Simulation summary

formula & space group & system & theory & average volume per atom [Å3/atom] & experiment \\
\hline
rhombohedral Hg$_{4}$Mg$_{3}$Se$_{2}$Te$_{5}$ & R3m & - & DFT (r2SCAN) & 32.8 & - \\
orthorhombic C$_{4}$N$_{6}$ & Cmce & under 4 GPa & r²SCAN+D3(BJ) & 11.3 & C4N6 (Cmce) at ambient pressure: volume = 14.21 Å³/atom (150 K, diffraction) \\
tetragonal SrGeN$_{2}$ & I-42d & - & DFT (r2SCAN) & 14.4 & - \\
tetragonal CaMgS$_{2}$ & P4/mmm & +2.4% (001) biaxial strain & r²SCAN+D4 & 21.2 & - \\
trigonal In$_{2}$Ga$_{2}$As$_{3}$Sb & P3m1 & - & r²SCAN+D3(BJ)-ATM & 26.9 & - \\
monoclinic RhAlBr$_{6}$ & C2 & - & rVV10 & 27.0 & - \\
monoclinic Ti$_{4}$SiSn & C2/m & - & r²SCAN+SOC & 16.8 & - \\
cubic TaMoW$_{2}$ & Fm-3m & - & LAK & 16.9 & - \\